Computed values

formula; symmetry; system; theory; result; measured
zirconium titanium vanadium carbide (Zr3Ti2VC6); C2/m, #12; -; PET-OMAD-S (machine-learned potential); bulk modulus K 242 GPa; -
Al8 As7 Bi1; Pmm2, #25; gallium on the aluminum site (Ga_Al) (site 4 of 6), 1/16 substitution; PBEsol+D3; "computed width of the largest electronic gap close to E_F 0.493 eV; computed electronic gap between occupied and empty levels 0.493 eV"; -
ZrSnS2Se2; Pm; sheet, 2 layers; LDA; cleavage energy E_cl 0.21 J/m^2; -
B1 Cs1 Se3; P2_1/c, #14; -; PBE; "a 7.781 angstrom; length of lattice vector b 13.07 angstrom; length of lattice vector c 6.287 angstrom; mass per unit volume 4.088 g/cm3; average nearest-neighbor distance ⟨d_NN⟩ 2.395 angstrom; β (conventional cell) 104.7 deg"; a = 7.57, b = 12.791, c = 6.171 Å (X-ray diffraction, on the paper's own axes)
tantalum niobium carbide (TaNbC2); P3m1, #156; neutral tantalum on the niobium site (Ta_Nb), 36-atom supercell, referenced to the pure elements; PET-OMat-S (machine-learned potential); defect formation energy -0.17 eV; -
yttrium scandium nitride (YScN2); P4/mmm, #123; (110)-oriented surface, 11.8 Å thick layer; LDA; electron work function 3.55 eV; -
indium gallium oxide (InGaO3); R3c, #161; zinc on the gallium site (Zn_Ga), 12.5% Zn doping; PBEsol; "a 5.270 angstrom; length of lattice vector c 13.85 angstrom; ⟨d⟩ from the doped site to its 6 NNs 2.095 angstrom; ΔV_atom/V_atom 0.694 %"; -
intermetallic NiAl2; P-3m1, #164; neutral hydrogen in an interstitial position (H_i), 27-atom cell, Ni-rich growth conditions; PET-OMat-S (machine-learned potential); defect formation energy 0.36 eV; -
Mo3 S3 Se5 Ta1; -; sheet; PET-OMat-S (machine-learned potential); E_f -0.80 eV/atom; -
O4 Si1 Sn1; Cmmm, #65; (010)-oriented surface, 16.1 Å thick layer; LDA; IP 7.62 eV; -
4H-SnS2; P63mc; -; LDA; computed energy band gap 0.88 eV; band gap = 2.22 eV (4-layer polytype, optical absorption)
Sc5InN6; C2/m; (100) surface, 4.8 Å film; PBE; computed energy band gap 0.00 eV; -